Q: What does r2SCAN give for V5CrFe4 (space group P4/mmm) (remark: doubtful)?
A: The c13 is 41.26 GPa, the c33 is 252.3 GPa, the c44 is 93.94 GPa, the maximum spin magnetic moment on a single atom is 2.571 Bohr magnetons, the orbital contribution to the magnetic moment of the most magnetic element is 0.043 Bohr magnetons and the VRH Poisson's ratio is 0.161.

Task: estimate the r2SCAN result for orthorhombic cesium lead bromide ((010) in-plane biaxial strain of -1.5%).
Answer: unit-cell parameter a 9.703 Å, lattice parameter b 4.671 Å, c-axis lattice parameter 16.69 Å, mass per unit volume 5.092 g cm⁻³, average nearest-neighbour interatomic distance 3.111 Å and minimum distance from Pb to its nearest neighbors 2.858 Å
In experiments on CsPbBr3 (orthorhombic perovskite, Pnma), a = 8.206, b = 8.258, c = 11.757 Å (300 K, Pbnm setting, powder XRD, on the paper's own axes). In experiments on unstrained CsPbBr3 (orthorhombic, Pnma), the density is 4.87 g/cm³ (300 K).

Task: estimate the HSE06 result for Sc4TiCd5 (space group P4/mmm, tetragonal) ((110) in-plane biaxial strain of -1%).
Answer: net magnetic moment μ 0.1 μB per atom

Task: estimate the SevenNet-0 (machine-learned potential) result for VNbFe4 (space group F-43m, cubic).
Answer: Hill-averaged shear modulus GH 59.24 GPa, Hill-averaged Young's modulus 156.9 GPa, c11 225.8 GPa, c12 110.0 GPa, c44 60.15 GPa and VRH Poisson's ratio 0.324

Task: estimate the MS-PBEl result for Cr2Co3 (space group I4/mmm, tetragonal).
Answer: theoretical band gap 0.0 eV

Q: What does LDA give for WNb2Ge2Si4 (space group C2/m, monoclinic) (ε_[001] = +3%, uniaxial)?
A: The density of states N(E) averaged over approximately EF ± 0.2 eV is 0.283 states/eV per atom.

Task: estimate the PBEsol result for LaRu2Si2 (space group I4/mmm, tetragonal).
Answer: mean atomic volume 17 Å3/atom

Q: What does PBEsol+D3 give for ordered GaP0.875As0.125 (space group Fmm2, orthorhombic) (remark: doubtful: it includes the strain energy of another functional's geometry)?
A: The formation energy is -0.4 eV per atom.

Q: What does HSE06 give for Ag2SbAsSe4 (space group Imma, orthorhombic)?
A: The density of states N(E) averaged over approximately EF ± 0.4 eV is 0.074 states/eV per atom.

Task: estimate the PBEsol result for Ti3MoAl2 (space group P4/mmm, tetragonal).
Answer: density of states N(E) averaged over approximately EF ± 0.2 eV 0.657 states/eV per atom

Q: What does r2SCAN give for SrAuAs (space group P-6m2, hexagonal)?
A: The density of states N(E) averaged over approximately EF ± 0.2 eV is 0.197 states/eV per atom and the avg. Fermi velocity vF is 3.799 10⁵ m/s.

Q: What does r2SCAN+D3(BJ)-ATM give for monoclinic Pt3Si ((100) in-plane biaxial strain of -3%)?
A: The density of states N(E) averaged over approximately EF ± 0.2 eV is 0.273 states/eV per atom, the strain-induced change in total energy is 25.69 meV atom⁻¹ and the mean in-plane normal stress in the tension-positive convention is -8.238 GPa.

Q: What does r2SCAN+D4 give for C4H11NO2 (space group P21/c, monoclinic) (at a pressure of 1.5 GPa)?
A: The directionally averaged hole effective mass (harmonic mean) is 1.399 m₀.

Task: estimate the PET-OMat-S (machine-learned potential) result for PrRhNiPbSb (space group P4/nmm, tetragonal).
Answer: min. optical phonon freq. at Γ (imag. as negative) 41.13 cm-1

Task: estimate the HSE06 result for ScW5 (space group C2/m, monoclinic).
Answer: formation energy 0.2 eV per atom

Q: What does HSE06 give for Li2PbSnS2Se2 (space group P2) (-0.75% biaxial strain in the (001) plane)?
A: The unit-cell parameter a is 6.761 Å, the lattice parameter b is 6.820 Å, the c-axis lattice parameter is 8.284 Å, the mass per unit volume is 4.885 g cm⁻³, the average nearest-neighbour interatomic distance is 2.503 Å and the minimum distance from S to its nearest neighbors is 2.387 Å.